DFT results

Within optB86b-vdW, ordered Sc0.6Ga0.4N [I4/mmm, no. 139] is found to have a volume of 10.7 Å³/atom.
Within LDA, the magnesium tin antimonide MgSnSb2 [R3m, no. 160] is found to have a volume of 33.5 Å³/atom.
Within MACE-MPA-0 (machine-learned potential), the Rh-Ni-Cu-Al compound RhNiCuAl [P4mm, no. 99] (remark: doubtful: it relaxed to a cell whose proportions differ from the given one's by over 8%) is found to have a volume of 12.7 Å³/atom.
Within Stillinger-Weber (force field), ordered ZnSe0.5Te0.5 [P3m1, no. 156] is found to have a volume of 25.6 Å³/atom.
zinc tin nitride (ZnSnN2) [P3m1, no. 156] was studied in rev-vdW-DF2, where its volume equals 13.8 Å³/atom.
Pb5C4Ge [R3m, no. 160] was studied in LDA, where its volume equals 20.8 Å³/atom.
Within PBE+U, TlNiOF3 [P2_1, no. 4] is found to have a volume of 13.6 Å³/atom.
Within MACE-MPA-0+D3(BJ) (machine-learned potential), ZrTi3O8 [Cm] (-3% biaxial strain in the (100) plane) is found to have a volume of 12.5 Å³/atom.
Within MACE-MPA-0+D3(BJ) (machine-learned potential), MgCdZn2O4 [Amm2] (+1.5% uniaxial strain along [010]) is found to have a volume of 13.8 Å³/atom.
MoWS2Se2 [P-6m2] (+0.75% biaxial strain in the (0001) plane) was studied in PBE+D3(BJ), where its volume equals 18.8 Å³/atom.
Within MACE-MPA-0+D3(BJ) (machine-learned potential), LiAlO2 [I41/amd] is found to have a volume of 7.8 Å³/atom. When LiAlO2 (P41212) is measured, the volume is 10.43 Å³/atom (345 K, diffraction).
the cadmium bismuth oxide Cd2Bi2O7 [Fd-3m, no. 227] was studied in MACE-MPA-0 (machine-learned potential), where its volume equals 14.5 Å³/atom.
the Ba-Al compound BaAl4 [I4/mmm, no. 139] was studied in AM05, where its volume equals 22.9 Å³/atom.
zinc-blende silicon carbide (-2.4% uniaxial strain along [001]) was studied in WC, where its volume equals 10.3 Å³/atom. As measured, unstrained SiC (F-43m) has a volume of 10.35 Å³/atom (diffraction).
Within PBE+D3, ordered Ga2P0.5Sb0.5Bi [I-42m, no. 121] (at 0.5 GPa) is found to have a volume of 28.1 Å³/atom.
Within PBE+D3(BJ), PbSrPI [Pmm2, no. 25] is found to have a volume of 43.2 Å³/atom.
Within PBE+U, the europium platinum sulfide EuPt2S3 [P4_12_12, no. 92] is found to have a volume of 23.5 Å³/atom.
Within PBE, GaYN2 [P3m1] is found to have a volume of 15.3 Å³/atom.
the Ni-Mn-Al compound Ni4MnAl3 [Im-3m, no. 229] was studied in PBE, where its volume equals 12.1 Å³/atom.
Within PET-MAD-S 1.6 (machine-learned potential), the tantalum vanadium nitride TaVN2 [P-6m2, no. 187] is found to have a volume of 9.8 Å³/atom.
Within PBEsol, the cesium osmium oxide CsOs2O6 [Fd-3m, no. 227] (+3% biaxial strain in the (001) plane) is found to have a volume of 14.9 Å³/atom.
titanium(IV) sulfide (TiS2) [P6_3/mmc, no. 194] was studied in GFN1-xTB (tight binding) (remark: doubtful: it relaxed to a cell whose proportions differ from the given one's by over 8%), where its volume equals 17.1 Å³/atom. In the lab, TiS2 (C2/m) shows a volume of 39.12 Å³/atom (diffraction).
ordered W0.25Mo0.75Se0.5Te1.5 [P3m1, no. 156] was studied in rev-vdW-DF2, where its volume equals 24.1 Å³/atom.
β-NaFeO2-type zinc germanium nitride was studied in PBE, where its volume equals 11.8 Å³/atom. Experiment gives it a volume of 11.40 Å³/atom (diffraction).